Simulation summary

Compound & Symmetry & System & expt. & Functional & Remark & Result \\
\hline
Ag$_{2}$Li$_{4}$BiSb & No. 129 & uniaxial strain ∥ [100]: +1%, transverse dimensions constant & - & DFT (PBEsol) & - & calculated E$_{g}$ 0.00 eV \\
Ti3ZrO8 & Pmm2 & - & - & r2SCAN+rVV10 & doubtful: it includes the strain energy of another functional's geometry & formation energy -3.39 eV per atom \\
Ba2TiSnO6 & P4/mmm & +1% uniaxial strain along [100] & - & DFT (PBEsol) & - & hole effective mass m$_{h}$* harmonically averaged over directions 1.052 m_e; energy relative to the unstrained structure 1.014 meV atom⁻¹; uniaxial stress (tension positive) 2.596 GPa \\
Ta$_{2}$NbSi$_{6}$ & No. 21 & (001) in-plane biaxial strain of -1.5% & - & r2SCAN meta-GGA & - & a 4.714 Å; unit-cell parameter b 8.166 Å; unit cell dimension c 6.597 Å; ρ 8.152 g/cm3; nearest-neighbor distance averaged over all atoms 2.568 Å; shortest Ta nearest-neighbour distance 2.601 Å \\
simple cubic elemental tin & - & - & Sn (I41/amd): volume = 27.06 Å³/atom (298 K, diffraction) & PET-MAD-S 1.6 (machine-learned potential) & - & atomic volume 28.6 Å^3/atom \\
Ta$_{2}$NbCo$_{9}$ & No. 123 & - & - & DFT (PBEsol) & - & calculated E$_{g}$ 0.00 eV \\
RbLaOSe & No. 25 & - & - & DFT (PBEsol) & - & incompressibility 28 GPa \\
BaAl$_{2}$TiO$_{6}$ & No. 123 & - & - & rSCAN & - & conduction-band effective mass 1.05 m_e \\
RuNi & No. 123 & sheared by +1.5% between the [001] and [100] axes & - & DFT-LDA & - & N(E) within ~0.2 eV of E$_{F}$ 1.356 states/eV per atom; mean Fermi velocity ⟨v$_{F}$⟩ 3.761 10⁵ m/s; energy relative to the unstrained structure 1.695 meV atom⁻¹; τ$_{shear}$ 3.140 GPa \\
Mg$_{2}$TiGeO$_{6}$ & No. 146 & (0001) in-plane biaxial strain of +1% & - & HSE06 hybrid DFT & - & calculated E$_{g}$ 4.80 eV \\
Lu2CoRu5B4 & Cmmm & -1% biaxial strain in the (010) plane & - & DFT (PBEsol) & - & atomic volume 12.2 Å^3/atom \\
ordered W$_{0.5}$Mo$_{0.5}$Se$_{2}$ & No. 59 & -1% [010] uniaxial strain & - & MACE-MPA-0+D3(BJ) (machine-learned potential) & - & energy relative to the unstrained structure 0.498 meV atom⁻¹; uniaxial stress (tension positive) -0.781 GPa \\